{"formula": "Hf3Ti3C4", "sg": "P3m1, no. 156", "xc": "r2SCAN", "volume [Å3/atom]": 13.9}
{"formula": "tetragonal tin(II) oxide", "case": "+1.6% biaxial strain in the (001) plane", "experimental value": "unstrained SnO (P4/nmm): volume = 17.48 Å³/atom (diffraction)", "xc": "LDA", "volume [Å3/atom]": 17.0}
{"formula": "PbTi2SnO6", "sg": "P4/mmm, no. 123", "xc": "SevenNet-0 (machine-learned potential)", "volume [Å3/atom]": 12.4}
{"formula": "monoclinic hafnium(IV) oxide", "sg": "P21/c, no. 14", "case": "-1.5% uniaxial strain along [100]", "experimental value": "unstrained HfO2 (P21/c): volume = 11.53 Å³/atom (diffraction)", "xc": "PBE", "volume [Å3/atom]": 11.7}
{"formula": "TaWO4", "sg": "P-6m2, no. 187", "case": "+0.75% biaxial strain in the (0001) plane", "xc": "rVV10", "volume [Å3/atom]": 12.3}
{"formula": "TaRuRhCo", "sg": "Pmmm, no. 47", "case": "-1.5% uniaxial strain along [010]", "xc": "PBEsol", "volume [Å3/atom]": 13.4}
{"formula": "Li4Ti2SiGeO10", "sg": "P-4m2, no. 115", "case": "+2.4% biaxial strain in the (001) plane", "xc": "PET-MAD-S 1.6 (machine-learned potential)", "volume [Å3/atom]": 10.5}
{"formula": "LiNO2", "sg": "Imm2, no. 44", "xc": "PBEsol+D3", "volume [Å3/atom]": 9.8}
{"formula": "AlBNAs", "sg": "P-6m2, no. 187", "case": "at 4.5 GPa", "xc": "PBE+D3(BJ)", "volume [Å3/atom]": 13.5}
{"formula": "AlPS4", "sg": "P-42c", "experimental value": "AlPS4 (P222): volume = 23.99 Å³/atom (diffraction)", "xc": "LDA", "volume [Å3/atom]": 22.2}
{"formula": "PbSi7", "sg": "Pm, no. 6", "xc": "r2SCAN", "volume [Å3/atom]": 22.1}
{"formula": "CaZnO2", "sg": "P-4m2", "xc": "LDA", "volume [Å3/atom]": 13.7}